Compound & Symmetry & System & Method & Remark & Result & experiment \\
\hline
ordered Cd0.5Hg0.5S & P-4m2 & - & r²SCAN & - & elastic modulus C33 69.91 GPa; elastic modulus C44 23.71 GPa & - \\
MoCrSe6 & Pm & - & rVV10 & - & shortest Cr–X distance (X in the first shell) 2.145 Å; maximum distance from Cr to its first-shell neighbors 2.333 Å & - \\
PbGeTi2O6 & P4/mmm & - & PBEsol & - & V/N 11.7 Å³ per atom & - \\
PtFe & Pm-3m & lattice parameters set to CoFe values & r²SCAN & - & calculated band-gap energy 0.00 eV & unstrained PtFe (P4/mmm): band gap 0 eV (metallic, no gap) \\
La2NiO4 & Fmmm & applied [110]–[001] shear of +3% & PBE & - & net magnetic moment μ 0.00 μ_B/atom & - \\
Cs3Tl2Cl5 & P4/mmm & - & PET-MAD-S 1.6 (machine-learned potential) & without LO-TO splitting & ω_max(Γ) 168 cm^-1 & - \\
ordered Sc0.6Ga0.4N & C2/m & (100) in-plane biaxial strain of -2.25% & PET-OMAD-S+D3(BJ) (machine-learned potential) & - & strain energy E_s 14.80 meV atom⁻¹; average of the two in-plane principal stresses (tension taken as positive) -10.57 GPa & - \\
NbTiSi4 & C2/m & (001) in-plane biaxial strain of -0.75% & PBEsol & - & electronic DOS in a window of about ±0.4 eV centered on the Fermi energy 0.389 states/eV per atom; strain energy E_s 1.083 meV atom⁻¹; average of the two in-plane principal stresses (tension taken as positive) -1.893 GPa & - \\
Al4N3P & P-6m2 & - & HSE06@PBE & - & calculated band-gap energy 2.09 eV & - \\
hexagonal close-packed metallic lead & - & - & WC & - & V/N 29.7 Å³ per atom & volume 29.31 Å³/atom (diffraction) \\
WFePtNi & P4mm & - & LAK & doubtful: it includes the strain energy of another functional's geometry & E_f -0.07 eV per atom & - \\
InAl2AsP2 & Cm & - & r2SCAN+D4 & doubtful & CBM effective mass 0.33 mₑ & - \\